r²SCAN predicts that Cs2NiF5 in P4/mmm has a density of 4.18 g/cm³, an energy above competing phases of -24 meV/atom and a cohesive energy of 3.91 eV/atom. r²SCAN predicts that Mn2MoN4 in Fd-3m has a density of 5.89 g/cm³, an energy above competing phases of 97 meV/atom, a cohesive energy of 4.90 eV/atom and a states at Fermi level of 0.36 per eV per atom. r²SCAN gives LiB3CO3 in C2 a magnetic moment of 0.00 μB/atom. LDA against the same mixture predicts that magnesium dioxide in Pa-3 (compare: mixture) has an energy in LDA above the mixture of its competing phases of 94 meV per atom. r²SCAN+rVV10 predicts that rubidium tribromide in I4/mcm has a volume of 35.7 Å³/atom. r²SCAN+rVV10 gives Ni3S2Br2 in P63mc a density of 5.38 g/cm³, an energy above competing phases of 28 meV/atom and a cohesive energy of 3.97 eV/atom. r²SCAN+rVV10 gives BaBi4O6Br2 in I4/mmm a volume of 19.6 Å³/atom. PBE predicts that ferrous molybdate in F-43m has a largest atomic moment of 3.19 μB, a magnetisation of 0.30 T, a size of the spin polarisation at Fermi level of 100 % and a lead of parallel spins over the best other order of 39 meV per magnetic atom. r²SCAN predicts that δ-aluminium oxide hydroxide in Pmn21 has a density of 3.53 g/cm³, an energy above competing phases of 26 meV/atom and a cohesive energy of 5.37 eV/atom. Measurements on it find a density of 3.533 g/cm³ (δ). PBE gives Tl2TeCl6 in Fm-3m a density of 4.43 g/cm³, an energy above competing phases of 16 meV/atom and a cohesive energy of 2.53 eV/atom. r²SCAN+rVV10 gives PbHgF4 in I41/amd a formation energy of -2.12 eV/atom. PBE predicts that VB2 in I41/amd has a volume of 7.8 Å³/atom. As measured, VB2 (P6/mmm) has a volume of 7.93 Å³/atom (295 K, diffraction). r²SCAN+rVV10 gives TaSiI4Cl4 in Pm a volume of 35.1 Å³/atom. r²SCAN predicts that CaAu2Ga2 in I4/mmm has a bulk modulus of 78 GPa. r²SCAN0 gives NaCaBe2F7 in Pna21 a magnetic moment of 0.00 μB/atom. r²SCAN gives Cr2WN4 in Fd-3m a formation energy of -0.69 eV/atom.